## monoclinic K3MnCl6 (P21/c)
HSE06 results
theoretical least direct gap: 1.86 eV

## tetragonal Sc2VRu5Si2 (P4/mbm)
r²SCAN results
quadrupole coupling size (V): 0.365 MHz
highest NQR line (V): 0.078 MHz
field gradient Vzz (Si): -0.21 ×10²¹ V/m²
field gradient's asymmetry (Si): 0.80

## cubic NbMnIrGa (F-43m)
r²SCAN results
interband ε2 (0.5 eV): 58
interband ε2 (0.75 eV): 30
interband ε2 (1 eV): 27
interband ε2 (1.25 eV): 26
interband ε2 (1.5 eV): 21
interband ε2 (2 eV): 20

## orthorhombic Ba4PdAu3 (Pmm2)
r²SCAN results
unscreened plasma energy of free electrons: 3.53 eV
least unscreened plasma energy over polarisations: 2.59 eV
lowest plasmon: 7.26 eV
plasmonic quality −ε1/ε2 at 633 nm: 0.12
sunlight absorbed by an opaque piece: 51 %
daylight through a 10 nm film: 47 %

## tetragonal Co2FeGe (P4/mmm)
r²SCAN results
magnetic moment: 1.51 μB/atom
measured: Co2FeGe (Fm-3m): saturation moment per atom = 1.498 μB (polycrystal, saturation magnetization)

## Na4Fe2(PO4)3 (R-3c)
r2SCAN + spin-orbit coupling results
magnetic anisotropy constant: -0.99 MJ/m³
magnetic anisotropy energy: -0.75 meV per magnetic atom

## monoclinic YFeF6 (C2/m)
HSE06 results
theoretical least direct gap: 5.33 eV

## tetragonal Hf2Ni2Pt (P4/mbm)
r²SCAN results
states at the Fermi level per eV per atom of its element (Hf 5d): 0.92
states at the Fermi level per eV per atom of its element (Ni 3d): 0.39
states at the Fermi level per eV per atom of its element (Pt 5d): 0.18

## monoclinic MgZn3W4O16 (P2)
r²SCAN results
formation energy: -2.27 eV/atom

## monoclinic Zr3Pd4P4 (Pm)
r²SCAN results
absorption of a small sphere in water (400 to 700 nm): 12 μm²/μm³
absorption of a small sphere in water (700 to 1350 nm): 3.7 μm²/μm³

## trigonal NaScPuBr6 (P-31c)
r2SCAN+rVV10 results
magnetisation: 0.25 T

## Gd2ReO5 (I4/m)
r²SCAN results
nearest neighbours (Re–O): 1.91 Å
nearest neighbours (Gd–O): 2.30 Å

## cubic MoMn4Al (F-43m)
r²SCAN results
quadrupole coupling size (Mn): 20.9 MHz
highest NQR line (Mn): 6.00 MHz
field gradient Vzz (Al): -0.33 ×10²¹ V/m²
field gradient's asymmetry (Al): 0.86
quadrupole coupling size (Al): 1.17 MHz
highest NQR line (Al): 0.318 MHz

## rhombohedral RaPuF6 (R-3m)
r²SCAN results
electron density of states mass: 19 m_e
effective density of conduction states at 300 K: 2.1e+21 per cm³
distance to the next conduction band of its spin: 0.55 eV
distance to the conduction bottom of the other spin: 0.96 eV
hole mass: 41 m_e
hole density of states mass: 15 m_e

## monoclinic NbVS5 (P21/m)
r2SCAN+rVV10 results
site moments (Nb): 0.03 μB
site moments (V): 1.33 μB

## monoclinic MgMnV4O12 (C2)
r2SCAN+U results
mean Bader charge (Mg): 1.78 e
mean Bader charge (Mn): 1.67 e
mean Bader charge (V): 2.32 e
mean Bader charge (O): -1.06 e